Computed values

## PbZrGeSiO8 (No. 3)
MACE-MPA-0 (machine-learned potential) results
mean atomic volume: 11 Å³ per atom

## half-Heusler NiTiSi
DFT (PBE) results
remark: without LO-TO splitting
maximum zone-center phonon frequency (no LO-TO splitting): 328 cm^-1

## Al5Mo (No. 182)
WC results
formation energy: -0.2 eV per atom

## Si2GeO6 (No. 21), -0.8% biaxial strain in the (001) plane
HSE06@PBE results
calculated Eg^dir: 6.448 eV

## GaN5O14 (No. 82), at 3 GPa
rev-vdW-DF2 results
calculated Eg^dir: 1.806 eV

## Ba2LaIrO6 (R-3), +2.4% biaxial strain in the (0001) plane, other dimensions held
rSCAN results
calculated band-gap energy: 0.0 eV

## Zn2GaAl3O8 (Cm), -1.5% biaxial strain in the (001) plane
PBEsol+D3(BJ) results
average electron effective mass: 0.29 m0

## pyrite-type SnO2
PBE0@PBE results
calculated Eg^dir: 2.673 eV
lab value: SnO2 (rutile, P42/mnm): band gap 3.8 eV (powder, UV-vis-NIR diffuse reflectance)

## HfLi2O3 (No. 12)
HSE06@PBE results
calculated Eg^dir: 6.524 eV

## GeBiGaSe4 (No. 119)
DFT (PBE) results
near-Fermi-level density of states (DOS, window half-width ≈ 0.2 eV): 0.278 states/eV per atom

## Ru4C (No. 221)
PET-OMat-S (machine-learned potential) results
mean atomic volume: 13 Å³ per atom

## AlOs2Mo (No. 225)
MACE-MPA-0 (machine-learned potential) results
mean atomic volume: 14 Å³ per atom

## ordered W0.5Mo0.5SSe (No. 156), at 1.5 GPa
PBE+D3(BJ) results
orientationally averaged effective hole mass (harmonic average): 0.739 m0

## ScTaO4 (Cmc21)
MACE-MPA-0+D3(BJ) (machine-learned potential) results
mean atomic volume: 13 Å³ per atom

## VBC (No. 187), +1.2% biaxial strain in the (11-20) plane
RPBE results
near-Fermi-level density of states (DOS, window half-width ≈ 0.2 eV): 0.612 states/eV per atom
average band velocity magnitude at EF: 4.206 10⁵ m/s

## In3GaSe4 (Cm), +2.4% uniaxial strain along [010]
PBE+D3(BJ) results
mean atomic volume: 28 Å³ per atom

## CdCs2Se2O6 (No. 166)
DFT (PBEsol) results
calculated Eg^dir: 4.146 eV

## ordered Ge0.125Si0.875 (No. 38)
DFT (r2SCAN) results
calculated band-gap energy: 0.7 eV

## B2 YIn, on the lattice of MgY
DFT (r2SCAN) results
mean nearest-neighbor separation: 3.301 Å
average distance from the In site to its 8 nearest neighbors: 3.301 Å

## Al3Ga4Sb7 (No. 160)
DFT (PBEsol) results
orientationally averaged effective hole mass (harmonic average): 0.067 m0

## ScGaN2 (P3m1)
PET-OMAD-S (machine-learned potential) results
mean atomic volume: 13 Å³ per atom

## TaWMo2 (Cmm2)
WC results
near-Fermi-level density of states (DOS, window half-width ≈ 0.2 eV): 0.435 states/eV per atom
average band velocity magnitude at EF: 7.106 10⁵ m/s

## ordered SnSe0.5Te0.5 (No. 166), at 6 GPa
DFT (PBE) results
remark: without LO-TO splitting
maximum zone-center phonon frequency (no LO-TO splitting): 141 cm^-1

## Sr3AsSb (No. 221), at 2 GPa
BLYP results
remark: doubtful: the gap is so narrow that the bands may be inverted
orientationally averaged effective hole mass (harmonic average): 0.077 m0